eta-AuSn4 in Ccce | revPBE+D3 | formation energy: -0.1 eV/atom; vs experiment: AuSn4 (Aea2): formation enthalpy -39.5 kJ/mol (solution calorimetry)
CsCl-type CsI in Pm$\bar{3}$m | MS2 | formation energy: -1.6 eV/atom; vs experiment: formation enthalpy -348 kJ/mol, or -1.8 eV/atom (298 K)
α-SSn in Pnma | optB88-vdW | formation energy: -0.6 eV/atom; vs experiment: formation enthalpy -100 kJ/mol (298 K)
AlB2-type B$_{2}$Ho | MACE-MPA-0 (a learned potential that was trained on PBE), at its own relaxed structure and not DFT's | formation energy: -0.6 eV/atom
CaZnOS in P63mc | PBE | formation energy: -1.9 eV/atom
Sr-åkermanite (MgO$_{7}$Si$_{2}$Sr$_{2}$) in P$\bar{4}$2$_{1}$m | r2SCAN0 | formation energy: -3.3 eV/atom; vs experiment: formation enthalpy -921.74 kcal/mol (298 K)
rhombohedral B$_{4}$C in R$\bar{3}$m | B3LYP | formation energy: -0.1 eV/atom; vs experiment: formation enthalpy -17.1 kcal/mol (298 K)
LaIn3 in Pm-3m | B3LYP | formation energy: -0.5 eV/atom; vs experiment: formation enthalpy -49.94 kcal/mol, or -0.5414 eV/atom (AuCu3 type, 298 K, DTA)
akimotoite (MgO$_{3}$Si) | r²SCAN | formation energy: -3.0 eV/atom; vs experiment: formation enthalpy -1490 kJ/mol, or -3.0875 eV/atom (ilmenite, 298 K)
BNi$_{3}$ in Pnma | optB86b-vdW | formation energy: -0.3 eV/atom; vs experiment: formation enthalpy -88.9 kJ/mol, or -0.23 eV/atom (orthorhombic, 298 K)
half-Heusler HfPdSn in F-43m | r2SCAN, corrected for spin-orbit coupling | formation energy: -0.8 eV/atom
CuHgO$_{6}$Se$_{2}$ in P2$_{1}$/c | revTPSS | formation energy: -0.6 eV/atom